DFT results

At the r²SCAN+rVV10 level, Sr2LaNi in P4mm shows a formation energy of 0.03 eV/atom.

At the HSE12s level, Sn2In7 in P-31m (ε_biax = +1.6% in the (11-20) plane, all other strains zero) shows a calculated band gap of 0.00 eV.

At the MACE-MPA-0 (machine-learned potential) level, Ga2B4As3Bi3 in P3m1 shows a shear modulus (Hill average) of 35.52 GPa, a Young's modulus (Hill average) of 93.09 GPa, an elastic constant C11 of 135.0 GPa, an elastic constant C12 of 56.90 GPa, an elastic constant C13 of 48.99 GPa and an elastic constant C33 of 157.0 GPa.

At the PBE0 level, Ga3AlIn2P6 in P1 shows a calculated band gap of 2.96 eV.

According to r2SCAN, Au2Sn in I4/mmm (remark: doubtful) has a mean Fermi velocity of 10.88 10⁵ m/s.

At the PBEsol level, RuW2Ta in F-43m (remark: doubtful: two programs disagree under PBEsol) shows an electron-phonon coupling constant λ of 0.750.

At the WC level, Zr3LuN4 in Pm-3m shows a density of states within about 0.2 eV of the Fermi level of 0.289 states/eV per atom.

At the PET-OMat-S+D3(BJ) (machine-learned potential) level, YTaO4 in C2/m shows a volume of 15.3 Å³/atom. Experiment gives YTaO4 (P2/c) a volume of 12.22 Å³/atom (diffraction).

According to r²SCAN+SOC, HfCu2 in P6/mmm (+2.25% biaxial strain in the (0001) plane) has a volume of 15.1 Å³/atom.

According to r2SCAN, Zn4WTi in F-43m has a density of states within about 0.2 eV of the Fermi level of 0.429 states/eV per atom.

According to HSE06, K2NaInI4 in P2/m (+1.5% uniaxial strain along [010]) has a calculated smallest direct gap of 3.563 eV.

At the vdW-DF-cx level, Cu7Ag in Fm-3m shows a formation energy of 0.07 eV/atom.

At the MACE-MPA-0 (machine-learned potential) level, NaAlSe2 in C2 (-2.4% uniaxial strain along [010]) shows a volume of 36.3 Å³/atom. Measurements on unstrained NaAlSe2 (C2/c) find a volume of 24.88 Å³/atom (diffraction).

According to WC, Sr4Sb2O in I4mm has a hole mass (harmonic mean over directions) of 0.269 m_e.

At the GAM level, HgMg3S4 in P-43m shows a formation energy of -0.79 eV/atom.

According to HSE06, L11 CuNi in R-3m (remark: doubtful) has a lowest optical phonon at the zone centre (negative if imaginary) of 116.1 cm⁻¹.

At the PBEsol level, Ga2AlPAs2 in P3m1 shows a transverse speed of sound in a polycrystal of 3.184 km/s and an elastic Debye temperature of 376.5 K.

At the PBEsol level, Co5Ni in P2/m (in the NiCu5 lattice) shows a lowest optical phonon at the zone centre (negative if imaginary) of 119.1 cm⁻¹.

According to PBEsol, Zr3HfC2N2 in Cmmm has an elastic Debye temperature of 665.6 K.

According to r²SCAN+D3(BJ), Sn6Si5Ge in Cm has a calculated band gap of 0.58 eV.

According to LDA, CrVB4 in Pmmm (remark: doubtful) has a volume of 7.4 Å³/atom.

According to PET-OMat-S (machine-learned potential), Mg2BeO3 in Imm2 (remark: without LO-TO splitting) has a highest zone-center phonon frequency of 720 cm-1.

According to r2SCAN, Ba4SrAu2S7O in Cm (+1.5% biaxial strain in the (100) plane) has a volume of 26.9 Å³/atom.

At the PBEsol level, IrCuK2H6 in P-3m1 shows a bulk modulus of 27 GPa.

According to PBEsol on HSE06 bands + spin-orbit coupling, Mg2SeTe in R3m has a hole mobility at 300 K (in the basal plane) of 53.78 cm²/(V s), a hole mobility at 300 K (along c) of 2.338 cm²/(V s), a hole mobility at 300 K (in the strained plane, on average) of 53.78 cm²/(V s) and a hole mobility at 300 K (normal to the strained plane) of 2.338 cm²/(V s).

According to PBEsol, La3O4Br in P4/mmm has a shear modulus (Hill average) of 18.71 GPa, a Young's modulus (Hill average) of 50.53 GPa, an elastic constant C11 of 148.9 GPa, an elastic constant C12 of 50.77 GPa and an elastic constant C13 of 22.05 GPa.

At the HSE06 level, Bi2YLa in C2/m shows a density of states within about 0.4 eV of the Fermi level of 0.106 states/eV per atom.

According to HSE06, NiPt2Ir in Pmmm (remark: doubtful) has a lowest optical phonon at the zone centre (negative if imaginary) of 86.11 cm⁻¹.

At the AM05 level, HgNa2Br2Cl2 in Cmmm (remark: doubtful) shows a hole mass (harmonic mean over directions) of 1.074 m_e.

At the r2SCAN level, AlLa3O in Pm-3m (sheared by +2.25% between the [110] and [001] axes) shows a density of states within about 0.2 eV of the Fermi level of 0.564 states/eV per atom, a Drude plasma energy (mean over directions) of 3.852 eV, a resistivity times mean free path, ρλ (mean over directions) of 18.68 10⁻¹⁶ Ω m², an energy relative to the unstrained cell of 1.489 meV/atom and a shear stress of 0.828 GPa.

At the HSE06+D3(BJ) level, SAt in P-1 shows a calculated band gap of 1.89 eV.

At the AM05 level, CoMo3 in Cmmm shows a density of states within about 0.2 eV of the Fermi level of 0.744 states/eV per atom and a mean Fermi velocity of 4.205 10⁵ m/s.